Calculations on FePdNi (Imm2) with MACE-MPA-0 (machine-learned potential) yield a volume of 13.0 Å³ per atom.

Calculations on HfSnS4 (P-3m1) with HSE06 yield a calculated widest gap near the Fermi level of 1.719 eV and a calculated gap between filled and empty levels of 1.719 eV.

With PBE, we obtain for GaAl2 (001) (C2/m) (t_film = 18.8 Å) a calculated band gap of 0.00 eV.

Calculations on MgGeN2 (11-20) (P3m1) (t_film = 9.7 Å) with HSE06 yield a calculated band gap of 1.90 eV. Experimentally, MgGeN2 (Pna21) has a band gap of 4.28 eV (film, optical transmittance).

With PBEsol, we obtain for Ti2GeO6 (C222) a volume of 18.8 Å³ per atom.

Calculations on vanadium incorporated on the molybdenum sublattice in WMoSSe3 (P3m1) (1/4 substitution) with PBE+D3(BJ) yield a lattice constant a of 3.255 Å, a lattice constant c of 12.42 Å, a mean distance from the doped site to its 6 nearest neighbours of 2.419 Å and a change in volume per atom of -0.835 %.

With PBEsol, we obtain for a (001) film of FeSi (about 9 Å thick, with Ni for the outermost Fe) a calculated band gap of 0.00 eV.

With r2SCAN0+D4, we obtain for Li2FCl (11-20) (P3m1) (t_film = 14.2 Å) an electron affinity of 1.04 eV.